Calculated properties

According to r²SCAN, Sr₃Ni₄As₄ [#71] has a volume of 19.4 Å³/atom. According to HSE06 with spin-orbit coupling where it matters, at 300 K, In5SnSb3Te [P1] has an electron density-of-states effective mass (HSE06) of 0.01 m_e. At the r2SCAN+U level, Mg₃₀CrVO₃₂ [#123] shows a bulk modulus B of 166 GPa. According to r²SCAN, Ba3CoO5 [P4/ncc] has a density ρ of 5.90 g cm⁻³, an energy above the convex hull of competing phases of -13 meV/atom and an energy of cohesion of 5.19 eV/atom. According to phonons at Γ and the response to a field (r2SCAN+rVV10), LiCuIn₂Te₄ [#82] has a low-frequency dielectric constant used as input to AMSET of 11.1 and a polar phonon effective energy ħω_eff of 20 meV. According to HSE06 with spin-orbit coupling where it matters, over all directions, ZrGe₂O₆ [#162] has an electron effective mass of 1.03 m_e. At the r²SCAN level, the (100) face of NbMn [#221] (spin polarization neglected) shows a surface energy per unit area of 3.54 J m⁻². At the r²SCAN level, Zr₂AsTe [#160] shows a net magnetic moment μ of 0.00 Bohr magnetons per atom. According to r²SCAN, the (302) face of Ti₅Si₄ [#92] has a workfunction of 4.36 eV. At the r²SCAN level, the (101̄2) face of MnAl₂Si [#194] shows a surface energy per unit area of 1.50 J m⁻². According to r²SCAN, the (101) face of FePt₂ [#139] has a surface energy per unit area of 2.10 J m⁻². According to r2SCAN+U+rVV10, CrI₃ [#193] has a bulk modulus B of 13 GPa. At the r2SCAN+rVV10 level, Li₃BaP₂ [#12] shows a ΔH_f of -0.96 eV/atom. When Ba (Im-3m) is measured, the volume is 63.44 Å³/atom (300 K, diffraction). At the r²SCAN level, Ba [#229] shows a volume of 65.1 Å³/atom. As measured, LiGaGe2Se6 (Fdd2) has a band gap of 2.64 eV. According to HSEsol, LiGaGe₂Se₆ [#9] has a theoretical electronic band gap of 2.33 eV. At the r²SCAN level, Ti₄O [#13] shows a density ρ of 4.81 g cm⁻³, an energy above the convex hull of competing phases of 19 meV/atom, an energy of cohesion of 5.53 eV/atom and a density of states at the Fermi energy of 0.67 per eV per atom. According to r2SCAN with the gap of HSE06, with independent particles, perovskite CaMnO₃ [#62] (gap: HSE06, wavelength: 248, period: 100, width: 30, height: 150) has a n (film, λ = 248 nm) of 2.46 and an Im(ñ) of the film at 248 nm of 1.87. At the r²SCAN level, BiP5 [P21/m] shows a bulk modulus B of 47 GPa. At the Boltzmann equation in r2SCAN+U level, ZnCoFe₄O₈ [#160] (temperature: 300, grain: 50) (remark: without scattering by spins) shows a directionally averaged κ_L at 300 K (BTE, r2SCAN+U) of 16.23 W/(m·K), a κ_lat along the lowest-conductivity axis (T = 300 K, BTE, r²SCAN+U) of 16.02 W/(m·K), a lattice thermal conductivity anisotropy κ_max/κ_min at 300 K (r2SCAN+U, BTE) of 1.02 and an average lattice thermal conductivity at 300 K for a grain size of 50 nm (r2SCAN+U) of 5.7 W/(m·K). At the G₀W₀@r2SCAN (with r2SCAN's spin-orbit coupling added) level, Sr3GeN3 [R-3] shows a theoretical E_g^dir (G0W0+SOC) of 1.25 eV and a theoretical E_g,dir − E_g (G0W0+SOC) of 0.30 eV. According to r2SCAN+rVV10, Sr₂Pd₃Bi₅ [#36] has a volume of 25.9 Å³/atom. At the r²SCAN level, the (100) surface of Ba2WO5 [Pnma] shows a surface energy per unit area of 0.59 J m⁻². According to PBEsol, with HSE06's band energies, RbMg₄As₂P [#123] has an n-type weighted mobility μ_n(m_d*/m_0)^(3/2) of 26 cm²/Vs, a hole mobility weighted by the density-of-states effective mass to the power 3/2 of 57 cm²/Vs, a μ_p in the basal plane of a uniaxial (tetragonal, trigonal or hexagonal) crystal of 12 cm²/Vs, an electron mobility μ_n parallel to c (tetragonal, trigonal or hexagonal symmetry) of 62 cm²/Vs and an ambipolar mobility of 28.4 cm²/Vs. According to r²SCAN, Pt7CdSb2 [I4/mmm] has a density ρ of 15.86 g cm⁻³, an energy above the convex hull of competing phases of 13 meV/atom, an energy of cohesion of 4.90 eV/atom and a density of states at the Fermi energy of 0.42 per eV per atom.